Computed values

Compound & Space group & Case & Functional & Remark & Result & experimental value \\
\hline
(001)-oriented ZrMgN$_2$ surface & Pnma & 11.1 Å thick layer & optB86b-vdW & - & CBM depth below vacuum 2.35 eV & - \\
Sn$_2$Ga$_3$Au$_8$ & C2/m & Ge on the Ga site (GeGa) (8-fold site), 1-in-6 replacement & r²SCAN+SOC & doubtful: it includes the strain energy of another functional's geometry & substitution energy 0.70 eV & - \\
(100)-oriented Al$_4$GaP$_4$As surface & Imm2 & 3.9 Å thick layer & N12-SX & doubtful: it includes the strain energy of another functional's geometry & E$_{surf}$ 0.75 J/m^2 & - \\
(11$\bar{2}$0)-oriented AlInAg$_6$ surface & R$\bar{3}$ & 7.6 Å thick layer & HSE06 & doubtful: it includes the strain energy of another functional's geometry & E$_{surf}$ 0.80 J/m^2 & - \\
InGaN2 & Pmc21 & (010) surface, 11.6 Å film & HSE06 & - & calculated E$_g$^dir 1.499 eV & In0.5Ga0.5N (alloy, wurtzite, P63mc): band gap 1.75 eV (film, 295 K, optical absorption) \\
(11$\bar{2}$0)-oriented scandium monoxide surface & R$\bar{3}$m & 9.8 Å thick layer & r²SCAN & - & electron work function 2.71 eV & - \\
MoV$_3$B$_4$ & Pm & - & r²SCAN & - & crystallographic density D$_x$ 6.489 g/cm3; mean nearest-neighbour distance 2.026 Å; lattice parameter a 4.354 Å; unit-cell edge length b 3.005 Å; unit-cell edge length c 5.712 Å; β (conventional cell) 90.33 degrees & - \\
Y3Sc2GaN6 & Cm & P substituting for N (next to 2 Ga, 3 Sc and 1 Y), 1 in 18 & HSE06 & - & substitution energy 0.30 eV & - \\
TiCdNa$_2$O$_4$ & I$\bar{4}$ & - & HSE06 & - & lattice parameter a 5.103 Å; unit-cell edge length c 9.270 Å; crystallographic density D$_x$ 3.719 g/cm3; mean nearest-neighbour distance 1.989 Å; shortest interatomic distance d$_{min}$ 1.817 Å & - \\
ScPtIn2 & I4/mmm & - & SevenNet-0 (machine-learned potential) & doubtful: it relaxed to a cell whose proportions differ from the given one's by over 8% & volume 21.3 Å³ per atom & - \\
(100)-oriented uranium oxysulphide surface & P4/nmm & 3.7 Å thick layer & r²SCAN & doubtful & electron work function 4.46 eV & - \\
rock-salt tin telluride & - & Re substitutional on Sn, on 1 of 16 sublattice sites & LAK & doubtful & M$_{tot}$ per cell 1.005 μB & - \\
In3AlAsSb3 & Amm2 & Ge substituting for As, 1 in 4 & WC & doubtful: it includes the strain energy of another functional's geometry & substitution energy 0.96 eV & - \\
cubic spinel zinc gallate & - & C on the Zn site (CZn), 1-in-4 replacement & N12 & doubtful: it includes the strain energy of another functional's geometry & substitution energy 5.85 eV & - \\
Cu2InSn & Pmmn & (100) surface, 6.1 Å film & r²SCAN & - & mean nearest-neighbour distance 2.558 Å; vertical distance between the film's topmost and bottommost nuclei 3.933 Å; shortest interatomic distance d$_{min}$ 2.490 Å & - \\
beta-KP$_2$BiSe$_6$ & - & - & HSE06 & - & calculated max. energy gap near E$_F$ 2.652 eV; calculated HOMO-LUMO gap 2.652 eV & - \\
InAl$_2$Fe$_3$Co$_6$ & Immm & - & MACE-MPA-0 (machine-learned potential) & - & Debye characteristic temperature from elastic data 486.8 K & - \\
Al$_2$Pd$_4$YCa & P$\bar{6}$m2 & - & PBEsol & - & bulk modulus B$_0$ 86 GPa & - \\
InSc$_2$Mg & Pmmm & - & HSE06 & - & calculated E$_g$ 0.00 eV & - \\
NbAgRb$_2$S$_4$ & - & slab model of the (010) surface, ≈14-Å-thick layer & PBEsol & - & CBM depth below vacuum 3.15 eV & - \\
Ni$_2$Co$_3$O$_8$ & C2/m & - & r²SCAN & - & shortest interatomic distance d$_{min}$ 1.819 Å & - \\
RhCuF$_6$ & R$\bar{3}$ & neutral antisite Rh on the Cu sublattice (RhCu), supercell size: 32 atoms, reference: pure elements & PET-OMat-S (machine-learned potential) & - & defect formation enthalpy ΔH$_f$ -0.08 eV & - \\
MoPAs & C2/m & Te on the P site (TeP), 1-in-12 replacement & AM05 & - & density of states within about 0.4 eV of the Fermi energy 0.358 states/eV per atom & - \\
BaHCl & P4/nmm & - & PBEsol & - & electron band mass 0.53 m_e & - \\
SnCu$_2$MgTe$_4$ & P$\bar{4}$2m & neutral antisite Te on the Sn sublattice (TeSn), calculated in a cell of 32 atoms & r²SCAN & - & average outward displacement of the defect's nearest neighbors 0.151 Å; maximum host-atom displacement 0.157 Å & - \\
Sc$_5$CN$_4$ & I4/m & - & MVS & - & density of states within about 0.2 eV of the Fermi energy 0.285 states/eV per atom & - \\
TiVAl2 & P4/mmm & (110) surface, 9.6 Å film & HSEsol & - & electron work function 4.14 eV & - \\
Fe3CoNi & P4mm & (110) surface, 6.9 Å film & EAM (force field) & - & E$_{surf}$ 1.71 J/m^2 & - \\
Ag$_3$Br$_3$Cl$_2$ & Cm & - & PET-OMat-S (machine-learned potential) & - & transverse sound velocity v$_t$ of the polycrystalline aggregate 1.152 km s⁻¹; Debye characteristic temperature from elastic data 123.6 K & - \\
(001)-oriented Au$_3$InSbBi surface & P2$_1$/m & 8.8 Å thick layer & HSE06 & doubtful: it includes the strain energy of another functional's geometry & E$_{surf}$ 0.36 J/m^2 & - \\
UPS & P4/nmm & neutral P vacancy (VP), supercell size: 24 atoms, reference: pure elements & LDA & doubtful: it includes the strain energy of another functional's geometry & defect formation enthalpy ΔH$_f$ 1.95 eV & - \\
(110)-oriented Co$_7$Rh$_3$ surface & Amm2 & 7.8 Å thick layer & r²SCAN & - & E$_{surf}$ 2.34 J/m^2 & - \\